Computed values

orthorhombic Cu₂WO₄ in Fmm2 | HSE06 | computed energy gap: 1.7 eV; vs observed: Cu2WO4 (P1): band gap 1.97 eV (powder, diffuse reflectance)